Simulation summary

Calculations on GeO₅Sc₂ (space group C2/c) (+2% uniaxial strain parallel to [010]) with r2SCAN meta-GGA yield a lattice constant a of 10.85 angstrom, a b-axis length of 10.70 angstrom, a length of lattice vector c of 10.60 angstrom, a density of 3.936 g/cc, an avg. NN distance rNN of 1.868 angstrom and a minimum first-shell distance around Sc of 2.043 angstrom.
Calculations on HfMgRh₄Zn₂ (space group P4/mmm) with r2SCAN meta-GGA yield a lattice constant a of 4.379 angstrom, a length of lattice vector c of 6.060 angstrom, a density of 10.65 g/cc and an avg. NN distance rNN of 2.642 angstrom.
Calculations on B19 MoRh (+2.4% uniaxial strain parallel to [100]) with r2SCAN meta-GGA yield a lattice constant a of 4.514 angstrom, a b-axis length of 2.726 angstrom, a length of lattice vector c of 4.779 angstrom, a density of 11.23 g/cc, an avg. NN distance rNN of 2.726 angstrom and a minimum first-shell distance around Mo of 2.726 angstrom.
Calculations on CMo₂P₂Sr₂ (space group C2/m) (biaxially strained by -1% in the (100) plane) with r2SCAN meta-GGA yield a lattice constant a of 11.59 angstrom, a b-axis length of 3.870 angstrom, a length of lattice vector c of 7.238 angstrom, a density of 5.254 g/cc, an avg. NN distance rNN of 2.340 angstrom and a minimum first-shell distance around Sr of 2.812 angstrom.
With r2SCAN meta-GGA, we obtain for KAlTe2 (space group C2/c) a lattice constant a of 9.086 angstrom, a length of lattice vector c of 6.744 angstrom, a density of 3.579 g/cc, an avg. NN distance rNN of 2.857 angstrom, a conventional unit-cell parameter β of 122.0 deg and a shortest interatomic distance involving Al of 2.634 angstrom.
With DFT (PBEsol), we obtain for MgMnSn (space group P4/nmm) (FM) a lattice constant a of 4.092 angstrom, a length of lattice vector c of 6.687 angstrom, a density of 5.871 g/cc and an avg. NN distance rNN of 2.739 angstrom.
With r2SCAN meta-GGA, we obtain for InLuSr₂Te₄ (space group P2/m) (P2/m-ordered, unlike-pair fraction 46%) a lattice constant a of 7.822 angstrom, a b-axis length of 4.595 angstrom, a length of lattice vector c of 8.204 angstrom, a density of 5.796 g/cc and an avg. NN distance rNN of 3.173 angstrom.
With HSE06 hybrid DFT, we obtain for Pb₄S₃Se₃Sn₂ (space group Cm) (biaxially strained by -0.5% in the (100) plane) a lattice constant a of 22.29 angstrom, a b-axis length of 4.230 angstrom, a length of lattice vector c of 7.442 angstrom, a density of 7.011 g/cc, an avg. NN distance rNN of 2.825 angstrom and a minimum first-shell distance around Se of 2.790 angstrom.
With DFT (PBEsol), we obtain for ordered Mg₀.₂₅Hg₀.₇₅Te (space group P4̄3m) a lattice constant a of 6.492 angstrom, a density of 6.896 g/cc and an avg. NN distance rNN of 2.801 angstrom.
Calculations on NaGaTe2 (space group P-4m2) (-0.5% biaxial strain in the (001) plane) with HSE06 hybrid DFT yield a lattice constant a of 4.267 angstrom, a length of lattice vector c of 7.493 angstrom, a density of 4.234 g/cc, an avg. NN distance rNN of 2.746 angstrom, a minimum first-shell distance around Te of 2.644 angstrom and a maximum distance from Te to its first-shell neighbors of 2.644 angstrom.
Calculations on Ag₂HgS₃SeSi (space group Cm) with DFT (PBEsol) yield a lattice constant a of 8.003 angstrom, a b-axis length of 7.856 angstrom, a length of lattice vector c of 6.940 angstrom, a density of 5.732 g/cc, an avg. NN distance rNN of 2.304 angstrom and a conventional unit-cell parameter β of 124.7 deg.
Calculations on Gd2S3-type O₃Y₂ (space group Pnma) (7.5 GPa) with HSE06 hybrid DFT yield a lattice constant a of 5.879 angstrom, a b-axis length of 3.270 angstrom, a length of lattice vector c of 12.65 angstrom, a density of 6.167 g/cc, an avg. NN distance rNN of 2.238 angstrom and a minimum first-shell distance around O of 2.204 angstrom. In the lab, O3Y2 (cubic, Ia-3) at ambient pressure shows a density of 5.03 g/cm³ (X-ray density).
With r2SCAN meta-GGA, we obtain for O₅Ta₂ (space group C2/m) (-2.4% uniaxial strain parallel to [100]) a lattice constant a of 8.242 angstrom, a b-axis length of 6.897 angstrom, a length of lattice vector c of 5.323 angstrom, a density of 6.158 g/cc, an avg. NN distance rNN of 1.870 angstrom and a minimum first-shell distance around Ta of 1.843 angstrom. Measurements on unstrained O5Ta2 (phase not stated) find a density of 8.2 g/cm³ (given as specific gravity).
With DFT (PBEsol), we obtain for Cd₂O₈STe (space group P4̄m2) (0.5 GPa) (remark: doubtful: the cell may not be fully relaxed) a lattice constant a of 6.280 angstrom, a length of lattice vector c of 8.104 angstrom, a density of 2.662 g/cc, an avg. NN distance rNN of 1.720 angstrom, a minimum first-shell distance around Cd of 2.105 angstrom and a maximum distance from Cd to its first-shell neighbors of 2.123 angstrom.
With HSE06 hybrid DFT, we obtain for Br₂Cl₄SeTl₂ (space group I4/mmm) (biaxially strained by +1.5% in the (001) plane) a lattice constant a of 7.310 angstrom, a length of lattice vector c of 10.22 angstrom, a density of 4.798 g/cc, an avg. NN distance rNN of 2.708 angstrom, a minimum first-shell distance around Se of 2.395 angstrom and a maximum distance from Se to its first-shell neighbors of 2.559 angstrom.
With HSE06 hybrid DFT, we obtain for orthorhombic CsPbBr3 (space group Pnma) a lattice constant a of 9.995 angstrom, a b-axis length of 4.634 angstrom, a length of lattice vector c of 17.07 angstrom, a density of 4.870 g/cc, an avg. NN distance rNN of 3.125 angstrom and a shortest interatomic distance involving Pb of 2.869 angstrom. Measurements on CsPbBr3 (Pnma) find a = 5.874 Å (perovskite, on the paper's own axes) and a density of 4.87 g/cm³ (orthorhombic, 300 K).
Calculations on C₂₀H₈Cl₄N₂ (space group P2₁/c) (3 GPa) with r²SCAN+D3(BJ) yield a lattice constant a of 3.585 angstrom, a b-axis length of 11.73 angstrom, a length of lattice vector c of 16.45 angstrom, a density of 2.025 g/cc, an avg. NN distance rNN of 1.270 angstrom and a minimum first-shell distance around Cl of 1.709 angstrom.
With r2SCAN meta-GGA, we obtain for IrNbO₆Pb₂ (space group Fm3̄m) a lattice constant a of 8.031 angstrom, a density of 10.20 g/cc and an avg. NN distance rNN of 2.158 angstrom.
With DFT (PBEsol), we obtain for HfSeSi (space group P4/nmm) a lattice constant a of 3.584 angstrom, a length of lattice vector c of 8.239 angstrom, a density of 8.963 g/cc and an avg. NN distance rNN of 2.665 angstrom. As measured, HfSeSi (P4/nmm) has a = 3.63, c = 8.32 Å and a density of 8.65 g/cm³ (tetragonal, X-ray density).
Calculations on ordered Ta₀.₅Nb₀.₅N (space group Imm2) (biaxially strained by -3% in the (001) plane) with DFT (PBEsol) yield a lattice constant a of 2.801 angstrom, a b-axis length of 2.802 angstrom, a length of lattice vector c of 10.38 angstrom, a density of 12.31 g/cc, an avg. NN distance rNN of 2.160 angstrom and a minimum first-shell distance around N of 2.156 angstrom.
With r2SCAN meta-GGA, we obtain for Ba2CuP2 (space group Cmc21) a lattice constant a of 4.135 angstrom, a b-axis length of 17.95 angstrom, a length of lattice vector c of 7.937 angstrom, a density of 4.510 g/cc, an avg. NN distance rNN of 2.667 angstrom and a minimum first-shell distance around P of 2.281 angstrom.
With r2SCAN meta-GGA, we obtain for Ba₅Hf₄S₁₃ (space group I4/mmm) a lattice constant a of 4.976 angstrom, a length of lattice vector c of 45.53 angstrom, a density of 5.354 g/cc and an avg. NN distance rNN of 2.679 angstrom.
Calculations on defect pyrochlore O₃PbSn with r²SCAN+rVV10 yield a lattice constant a of 10.61 angstrom, a density of 8.327 g/cc, an avg. NN distance rNN of 2.167 angstrom and a shortest interatomic distance involving Pb of 2.598 angstrom. Measurements on it find a = 10.719 Å (diffraction). Measurements on O3PbSn (phase not stated) find a density of 8.1 g/cm³.
With HSE06+D3, we obtain for orthorhombic S₂Si (space group Ibam) (-1% uniaxial strain parallel to [001]) a lattice constant a of 5.555 angstrom, a b-axis length of 10.20 angstrom, a length of lattice vector c of 5.479 angstrom, a density of 1.972 g/cc, an avg. NN distance rNN of 2.122 angstrom and a minimum first-shell distance around S of 2.122 angstrom. In experiments on S2Si (Ibam), a = 5.564 Å (structure determination, on the paper's own axes). In experiments on unstrained S2Si (Ibam), the density is 2020 kg/m³ (298 K).